Formula	Space group	Case	Functional	Theoretical band-gap energy [eV]	measured
Pt5CdSi	P4/mmm	-	SG4	0.0	-
AgSn5Sb4	I4/mmm	-	r²SCAN	0.0	-
Cu2Te3	R-3m	-	HSE06+D3(BJ)	0.0	-
YTaPb	P4/nmm	on the lattice of YTaGe	AM05	0.0	-
HfZr2Ge2	P3m1	-	GGA-PBEsol	0.0	-
HfZrS3Se	Pm	-	HSE06+D3(BJ)	1.2	-
Mg4Hg2STe5	P3m1	P = 3 GPa	HSE06	0.0	-
Al7PN2Sb4	R3m	-	r²SCAN	0.0	-
Zr3PdSi3	C2/m	(001) biaxial strain, ε = +1.5%	r²SCAN	0.0	-
Ga2AlNAs2	P-3m1	fixed In2AlNAs2 cell	HSE06	0.0	-
Co2Ag2CuNi	C2/m	-	GGA-PBEsol	0.0	-
Sr2Cu2O5	Pbam	-	MVS	0.0	-
Ba2OTe	P4/nmm	(001) biaxial strain, ε = -3%	SCAN0	3.5	Ba2OTe (P4/nmm): optical gap = 2.93 eV (for light polarised perpendicular to c, at an unstated temperature, by optical absorption, on a thin flake of a single crystal)
corundum-type Mg4Ta2O9	P-3c1	P-3c1 order with 67% unlike pairs	HSE06	5.5	-
Co2NiAl5	I4mm	-	LDA	0.0	-
BaTiO3	Amm2	+3% shear strain between [010] and [100]	GGA-PBEsol	2.1	BaTiO3 (P4mm): band gap = 3.2 eV (undoped)